First-principles data

Crystal; Symmetry; Case; Functional; Remark; Result; experiment
CdHgSe2; #115; -; PBE+D3(BJ); -; "elastic constant C44 19.65 GPa; Poisson's ratio (Hill average) 0.380; longitudinal speed of sound in a polycrystal 3.157 km/s; transverse speed of sound in a polycrystal 1.389 km/s; elastic Debye temperature 151.3 K"; -
Ni4ZnO5; #71; -; PBE; -; "density of states within about 0.2 eV of the Fermi level 0.434 states/eV per atom; spin polarisation near the Fermi level 4.88 %; largest spin moment on one atom 1.504 μB"; -
tetragonal rutile VO2; -; +2.4% biaxial strain in the (001) plane; WC; -; net moment 0.3 μB per atom; -
LiAgClBr; P4/mmm; -1.2% biaxial strain in the (100) plane; PBE0@PBE; -; theoretical band gap 3.2 eV; -
δ-WN; P-6m2; -; PBEsol; -; "density of states within about 0.2 eV of the Fermi level 0.488 states/eV per atom; mean Fermi velocity 7.375 10⁵ m/s; energy relative to the NiAs type structure 109.7 meV/atom"; -
ZrMoN2; #166; -1.5% biaxial strain in the (10-10) plane; PBE; -; volume 11 Å³ per atom; -
Se; #152; -; HSE06; -; theoretical band gap 1.1 eV; band gap = 1.8 eV (hexagonal selenium, quoted experimental value)
SnGe2S3; #139; -; SevenNet-0 (machine-learned potential); -; energy of formation -0.2 eV per atom; -
SnC; #156; -; PET-OMat-S (machine-learned potential); doubtful: it includes the strain energy of another functional's geometry; energy of formation 1.2 eV per atom; -
Ca2TiSiO6; #123; P4/mmm order with 33% unlike pairs; PET-OMAD-S (machine-learned potential); -; energy relative to the Fm-3m order 56.41 meV/atom; -
CuMnSeTe; R3m; -; PET-OMat-S (machine-learned potential); "not the ground state; without LO-TO splitting"; top optical phonon 204 cm⁻¹; -
Ba2TiPbO6; #123; at 10 GPa; revPBE; -; theoretical band gap 0.2 eV; -
AlTaO4; #115; -; r2SCAN; doubtful; mean electron mass 0.85 electron masses; -
Ca3BiCl3; #221; -; PET-OMat-S+D3(BJ) (machine-learned potential); -; lowest optical phonon at the zone centre (negative if imaginary) 35.83 cm⁻¹; -
GeSiO4; Pc; +1% uniaxial strain along [010]; CHGNet 0.3.0+D3(BJ) (machine-learned potential); -; volume 14 Å³ per atom; -
MoSeS; #164; -; PBE+D3(BJ); -; "lattice constant a 3.212 Å; lattice constant c 12.41 Å; density 6.200 g/cm³; mean distance to the nearest neighbour 2.444 Å; shortest distance from Se to its first shell of neighbours 2.523 Å; longest distance from Se to its first shell of neighbours 2.523 Å"; -